Computed values

crystal	space group	case	method	calculated electronic band gap [eV]	expt.
fluorite CdF₂	-	same cell size and shape as CaF₂	GW (G0W0 from PBE)	5.09	unstrained CdF2 (Fm-3m): band gap 8.0 eV (approximate value)
BiSb	No. 11	-	HSE03	0.00	-
Co₂FeAl	No. 225	-	PBE+rVV10L	0.00	-
cubic perovskite BaRuO₃	No. 221	-	optB88-vdW	0.00	-
ScVSe2Te2	P-6m2	+2% biaxial strain in the (0001) plane, other dimensions held	LDA	0.00	-
MgZn₃O₄	No. 25	+1.5% (001) biaxial strain	GW (G0W0 from PBEsol)	2.34	Mg0.25Zn0.75O (alloy, wurtzite, P63mc): band gap 3.8 eV (film, 300 K, optical absorption)
MoW2GeSi5	Cm	-	PBEsol	0.00	-
ReAl₆	No. 63	+2.4% [100] uniaxial strain, lateral dimensions fixed	PBE	0.00	unstrained ReAl6 (Cmcm): band gap 0 eV (a metal, no gap)